Computed values

Compound & Symmetry & System & Theory & Remark & Result & lab value \\
\hline
CsKTe & F-43m & - & PET-OMat-S+D3(BJ) (machine-learned potential) & - & arithmetic mean of the Voigt and Reuss shear moduli 4.17 GPa; Young's modulus E in the Hill approximation 11.26 GPa; second-order elastic constant C11 20.06 GPa; second-order elastic constant C12 8.76 GPa; second-order elastic constant C44 3.40 GPa; Hill-averaged Poisson ratio 0.350 & - \\
Ti4Co3Cu & Pmmm & - & r2SCAN & doubtful & minimum optical phonon frequency ω_min at the Γ point (imaginary modes negative) 61.65 cm^-1 & - \\
Pb2SbI & R-3m & - & PET-OMAD-S (machine-learned potential) & without LO-TO splitting & highest Γ-point phonon frequency 108 cm^-1 & - \\
ScAlN2 & P4/nmm & at 3 GPa & PET-OMAD-S (machine-learned potential) & - & atomic volume 9.7 Å³/atom & - \\
Ba2BeN2 & I4/mmm & -0.75% uniaxial strain along [100] & PBEsol & - & energy relative to the unstrained structure 0.343 meV per atom; uniaxial normal stress (compression negative) -0.654 GPa & - \\
Sr2Ru2NiIrAs4 & C222 & -1.2% biaxial strain in the (010) plane & rev-vdW-DF2 & - & calculated electronic band gap 0.00 eV & - \\
HgO2 (mercury peroxide) & Pa-3 & - & PBEsol & without LO-TO splitting & highest Γ-point phonon frequency 789 cm^-1 & - \\
K2CaSnS4 & P2/m & - & PET-OMat-S (machine-learned potential) & - & bulk modulus B0 37 GPa & - \\
La2NiZn & Amm2 & -1.5% biaxial strain in the (001) plane & r2SCAN & - & electronic DOS in a window of about ±0.2 eV centered on the Fermi energy 0.902 states/eV per atom; average band velocity magnitude at EF 2.474 10⁵ m/s; energy relative to the unstrained structure 2.133 meV per atom; ⟨σ∥⟩ (tension positive) -0.844 GPa & - \\
AgTlTe & P4/nmm & - & rMS-RPBEl & - & calculated minimum vertical band gap 0.995 eV & - \\
cubic perovskite potassium tantalate & - & started as Pm-3m & r2SCAN & without LO-TO splitting & highest Γ-point phonon frequency 531 cm^-1 & highest zone-centre phonon 543 cm⁻¹ (powder, 300 K, infrared reflectivity) \\
GeSi8C & R3m & - & PBEsol & - & minimum optical phonon frequency ω_min at the Γ point (imaginary modes negative) 67.57 cm^-1 & - \\
Al4S2Te3Se & P1 & - & r2SCAN & doubtful & hole eff. mass (directional harmonic avg.) 0.681 m0 & - \\
Mo2InC & R3m & - & r²SCAN+SOC & - & ΔHf -0.05 eV atom⁻¹ & - \\
Sc3In2GaN6 & P3m1 & - & r2SCAN & - & total (electronic + ionic) dielectric constant 12.5 & - \\
EuCu2Sn2 & C2/m & on the lattice of CaCu2Sn2 & r2SCAN & - & total magnetic moment per atom 1.38 Bohr magnetons per atom & - \\